Calculated properties

Calculations on monoclinic ordered BaIrAl₃.₅In₀.₅ (P2/m) with PBEsol (remark: doubtful) yield a density of states within about 0.4 eV of the Fermi level of 0.335 states/eV per atom.

With PBEsol, we obtain for a neutral Br vacancy in Mo3S3Br (R-3) (28-atom cell) a density of states within about 0.4 eV of the Fermi level of 0.535 states/eV per atom.

With BEEF-vdW, we obtain for the (110) surface of Sc5MnCu4 (P4/mmm) (9.0 Å film) (remark: doubtful) a magnetic moment of 0.25 μB/atom.

With optB88-vdW, we obtain for tetragonal BiPd₆La (P4/mmm) a density of states within about 0.4 eV of the Fermi level of 0.380 states/eV per atom.

With LDA, we obtain for Sn_Sb in tetragonal Bi₂Sr₄Sb (I4̄2d) (1/4 substitution) a density of states within about 0.4 eV of the Fermi level of 0.644 states/eV per atom.

Calculations on the (10-10) surface of Mg3IrCu2 (P-3m1) (7.6 Å film) with r²SCAN (remark: doubtful) yield a density of states within about 0.2 eV of the Fermi level of 0.328 states/eV per atom.

With r²SCAN, we obtain for tetragonal Ag₂BeI₄ (I4̄2m) an electron effective mass of 0.26 m_e.

With r²SCAN, we obtain for neutral Sb_Fe in skutterudite Fe₄BaSb₁₂ (34-atom simulation cell) a density of states within about 0.4 eV of the Fermi level of 0.266 states/eV per atom, a spin polarisation near the Fermi level of -18.35 %, a net spin moment of the cell of 1.061 μB and a largest spin moment on one atom of 0.562 μB.

Calculations on orthorhombic Ni₅Co₃Nb₄ (Amm2) with PET-OMat-S (machine-learned potential) yield a formation energy of -0.16 eV/atom.

Calculations on neutral V_Sb in hexagonal CuCaSb (P6₃/mmc) (24-atom simulation cell, with respect to the elemental phases) with PET-OMat-S (machine-learned potential) yield a formation energy of 3.14 eV.

Calculations on neutral V_La (site 2 of 3) in monoclinic Ti₂La₅O₁₂ (C2/m) (38-atom simulation cell) with PBEsol yield a density of states within about 0.4 eV of the Fermi level of 0.897 states/eV per atom.

With PBEsol, we obtain for neutral Nb_Al (site 3 of 5) in monoclinic Al₉MoNb₂ (C2/m) (36-atom simulation cell) a density of states within about 0.4 eV of the Fermi level of 0.391 states/eV per atom, a net spin moment of the cell of 0.000 μB and a largest spin moment on one atom of 0.000 μB.

Calculations on Mg3CdZn4S8 (P3m1) with HSE06 yield a calculated widest gap near the Fermi level of 2.907 eV and a calculated gap between filled and empty levels of 2.907 eV.

With r2SCAN+rVV10, we obtain for TaNi4Ga (C2/m) a volume of 12.0 Å³/atom.

Calculations on a neutral Br-on-Cl antisite (site 4 of 6) in FrBrCl3 (P1) (30-atom cell) with r²SCAN yield a mean outward shift of the defect site's first shell of neighbours of 0.003 Å and a largest shift of a host atom of 0.159 Å.

With r²SCAN, we obtain for the (001) surface of V4Rh (C2/m) (15.7 Å film) a surface energy of 3.02 J/m2.

Calculations on neutral V_Sr in monoclinic GaIrSr₂O₆ (C2/m) (30-atom simulation cell) with vdW-DF2 yield a density of states within about 0.4 eV of the Fermi level of 0.566 states/eV per atom, a spin polarisation near the Fermi level of -2.79 %, a net spin moment of the cell of 2.976 μB and a largest spin moment on one atom of 0.626 μB.

Calculations on tetragonal ordered Zr₀.₈Ti₀.₂In (P4/mmm) with PET-OMAD-S (machine-learned potential) yield a lowest optical phonon at the zone centre (negative if imaginary) of 47.41 cm⁻¹.

Calculations on monoclinic FeMo₂CrTa₂ (C2/m) with PBEsol yield a formation energy of -0.02 eV/atom.

Calculations on an isolated sheet of monoclinic BiSc₂SbTe₆ (Pm) (2-layer stack) with r2SCAN+rVV10 (remark: doubtful) yield an ionization potential of 3.65 eV.

Calculations on the (110) surface of TiW8 (I4/mmm) (20.1 Å film) with EAM (force field) yield a surface energy of 2.65 J/m2.

Calculations on Pd substituting for Au (next to 3 Au) in Ba2Au3Ge (Pmm2) (8.33% Pd) with PBEsol yield a density of states within about 0.4 eV of the Fermi level of 0.521 states/eV per atom.

With MS-PBEl, we obtain for monoclinic ordered Cd₀.₂Hg₀.₈Se₀.₄Te₀.₆ (Cm) a calculated band gap of 0.00 eV.

In the lab, GdRbO2 (R-3m) shows a = 3.548, c = 19.58 Å (diffraction). Calculations on rhombohedral GdRbO₂ (R3̄m) with PBEsol yield a lattice constant a of 3.518 Å, a lattice constant c of 19.36 Å, a density of 6.595 g/cm³, a mean distance to the nearest neighbour of 2.477 Å and a shortest distance between two atoms of 2.335 Å.